Calculated properties

CaZrO3 (calcium zirconate) (R-3c, no. 167) by DFT-HSE06 -> formation enthalpy -3.4 eV per atom; vs lab value: CaZrO3 (Pnma): formation enthalpy -1765.2 kJ/mol (298 K)
Nb3CrC4 (Pm-3m, no. 221), under biaxial strain of -2% in the (001) plane by r2SCAN+SOC -> theoretical energy band gap 0.0 eV
CaY2GeO6 (R-3, no. 148) by r2SCAN+rVV10 -> direction-averaged hole mass m_h (harmonic mean) 1.618 m_0
B2 RhAl (Pm-3m), -1% biaxial strain in the (111) plane by DFT-PBEsol (remark: without LO-TO splitting) -> ω_max(Γ) 305 cm^-1
Fr2PdH6 (Fm-3m, no. 225), at a pressure of 4 GPa by DFT-r2SCAN -> lowest Γ-point phonon frequency excluding acoustic modes (imaginary reported as negative) 58.61 cm^-1, average high-frequency dielectric constant 3.144, isotropically averaged refractive index n(λ → ∞) 1.773, Δn (n_e − n_o) 0.000
LuRu2 (Fd-3m, no. 227) by MS2 -> N(E) within ~0.2 eV of E_F 1.014 states/eV per atom
LaNiO4 (P-1, no. 2), +2% uniaxial deformation along [001], cell otherwise fixed by PET-OMat-S (machine-learned potential) (remark: without LO-TO splitting) -> ω_max(Γ) 819 cm^-1
Pt2Cu2AsPS4 (Cm, no. 8), at a pressure of 8 GPa by DFT-r2SCAN -> distance from Cu to its farthest first-shell neighbor 2.235 Å, relative volume change -5.479 %
SrAgSb (P6_3/mmc, no. 194) by DFT-PBEsol -> ρ 6.419 g/cm³, mean nearest-neighbour distance 2.972 Å, cell parameter a 4.729 Å, c-axis length 8.476 Å, average nearest-neighbor distance at the 14-coordinate Sr site 3.568 Å; vs lab value: a = 4.763, c = 8.534 Å (single crystal, powder XRD)
Zn3CdHg2Se4Te2 (Cm, no. 8) by MACE-MPA-0 (machine-learned potential) -> Hill shear modulus 16.02 GPa, Hill-averaged Young's modulus 42.78 GPa, maximum zone-centre vibrational frequency of the computational cell 186.7 cm^-1, formation energy referenced to the P3m1 phases of Cd2HgSe2Te and Zn2HgSe2Te 6.701 meV/atom, polycrystalline Poisson's ratio ν (Hill average) 0.335, longitudinal acoustic velocity (polycrystalline average) 3.254 km/s
Ti6PtIn (Pm-3, no. 200) by DFT-PBEsol -> bulk modulus B_0 142 GPa
BaLaNO (R3m, no. 160), under biaxial strain of +1% in the (10-10) plane by AM05 -> atomic volume 20 Å^3/atom
β-aluminum titanate by DFT-HSE06 -> theoretical energy band gap 4.8 eV
C (Fd-3m) by N12 -> atomic volume 6 Å^3/atom; vs lab value: volume 5.67 Å³/atom (diffraction)
ordered SrZn0.5Cd0.5OS (Cm, no. 8) by DFT-PBEsol -> bulk modulus B_0 64 GPa
IrRhZnAl (F-43m, no. 216) by DFT (LDA) -> atomic volume 13 Å^3/atom
ordered Sn0.2Ge0.8Se0.8Te0.2 (R3m, no. 160) by DFT-HSE06 -> m_e* 0.24 m_0
ZnFeP2O7 (P1, no. 1) by DFT-HSE06 -> magnetic moment per atom 0.4 μB/atom
Hf2Pt2TlSb (I-42d, no. 122) by revPBE0 -> atomic volume 22 Å^3/atom
ordered CaCd0.5Zn0.5TeSe (Pmm2, no. 25) by HISS -> theoretical energy band gap 2.3 eV
HfAuCuZn (F-43m, no. 216) by PET-OMat-S (machine-learned potential) -> bulk modulus B_0 132 GPa
IrPt4 (I4/m, no. 87) by PET-OMat-S (machine-learned potential) (remark: without LO-TO splitting) -> ω_max(Γ) 165 cm^-1
TlGeP (P3m1, no. 156) by DFT-PBEsol -> formation enthalpy 0.2 eV per atom
Ga6AlAs7 (I-4m2) by DFT-PBEsol -> lowest Γ-point phonon frequency excluding acoustic modes (imaginary reported as negative) 46.63 cm^-1, Tr(κ_L)/3 at room temperature 26.56 W m-1 K-1, lattice thermal conductivity perpendicular to the c axis at room temperature 30.47 W m-1 K-1, average κ_L at room temperature (isotopically pure) 26.94 W m-1 K-1